Computed values

Compound  Space group  Case  Theory  Remark  Highest phonon wavenumber at q = 0 (without LO–TO splitting) [cm^-1]  experiment
AlGaZnO4  R3m  -  CHGNet 0.3.0 (machine-learned potential)  without LO-TO splitting  650  -
hexagonal mercuric sulfide  P63mc  +2.25% biaxial strain in the (0001) plane, other dimensions held  WC  without LO-TO splitting  275  unstrained HgS (P3121): highest zone-centre phonon = 342 cm⁻¹ (Raman and infrared spectroscopy)
orthorhombic strontium tin zirconium oxide SrSnZr2O6  Pmm2  -  SevenNet-l3i5 (machine-learned potential)  without LO-TO splitting  690  -
monoclinic Hg2Zn2S3Se  Pm  -  PET-OMAD-S+D3(BJ) (machine-learned potential)  without LO-TO splitting  331  -
tetragonal lithium aluminum chloride  P-42c  -  PET-OMat-S (machine-learned potential)  without LO-TO splitting  496  LiAlCl4 (orthorhombic oP12, defect wurtz-stannite type, Pmn21): highest zone-centre phonon = 523 cm⁻¹ (powder, FT-Raman)
cubic molybdenum platinum silicide MoPtSi  F-43m  -  MACE-MPA-0 (machine-learned potential)  without LO-TO splitting  235  -
rhombohedral cesium sodium chloride CsNaCl2  R-3m  +1.5% biaxial strain in the (0001) plane  GGA-PBE  without LO-TO splitting  150  -
wurtzite indium(III) arsenide  -  -  PET-OMat-S+D3(BJ) (machine-learned potential)  without LO-TO splitting  209  InAs (P63mc): highest zone-centre phonon = 217.2 cm⁻¹ (nanostructure, 78 K, Raman scattering)
zinc telluride  -  +2% biaxial strain in the (001) plane  MACE-MPA-0 (machine-learned potential)  without LO-TO splitting  162  unstrained ZnTe (zinc blende, F-43m): highest zone-centre phonon = 177 cm⁻¹ (single crystal, 300 K, off-resonance Raman)
beta-sodium thiophosphate  -  -  GGA-PBEsol  without LO-TO splitting  512  Na3PS4 (P-421c): highest zone-centre phonon = 570 cm⁻¹ (powder, 100 K, Raman)
hexagonal Ni6BC2  P-62m  -  MACE-MPA-0 (machine-learned potential)  without LO-TO splitting  458  -
rhombohedral scandium indium nitride ScInN2  R-3m  -1.5% uniaxial strain along [0001]  MACE-MPA-0 (machine-learned potential)  without LO-TO splitting  500  -
cubic Cu-Al compound CuAl  Pm-3m  -  r²SCAN  without LO-TO splitting  264  -
tetragonal SnGeO2  P4/nmm  +1.5% biaxial strain in the (001) plane  vdW-DF-cx  without LO-TO splitting  507  -
BaCd3S4  Pm-3m  -  GGA-PBE  without LO-TO splitting  320  -
MgCdZn8O10  P3m1  -  MACE-MPA-0 (machine-learned potential)  without LO-TO splitting  563  -
orthorhombic niobium tungsten silicide Nb3WSi8  Immm  -  MACE-MPA-0 (machine-learned potential)  without LO-TO splitting  376  -
IrCu3  Cmmm  -  MACE-MPA-0 (machine-learned potential)  without LO-TO splitting  232  -
cadmium(II) fluoride  -  nanosheet, +1.6% uniaxial strain along a shortest lattice vector  r²SCAN  without LO-TO splitting  322  -
cubic Zr-Ti compound ZrTi  Pm-3m  at 15 GPa  PET-OMat-S (machine-learned potential)  without LO-TO splitting  247  -
trigonal strontium cadmium arsenide SrCd2As2  P-3m1  -  GGA-PBEsol  without LO-TO splitting  170  -
TiC  Fm-3m  on the lattice of VC  rev-vdW-DF2  without LO-TO splitting  641  -
rhombohedral gallium aluminum phosphide GaAlP2  R3m  +2.4% shear strain between [0001] and [1-100]  GGA-PBEsol  without LO-TO splitting  456  -
orthorhombic Ga3AsSb2  Imm2  -  PBE+D3  doubtful: the pseudopotential, basis or grid may have caused an error; without LO-TO splitting  253  -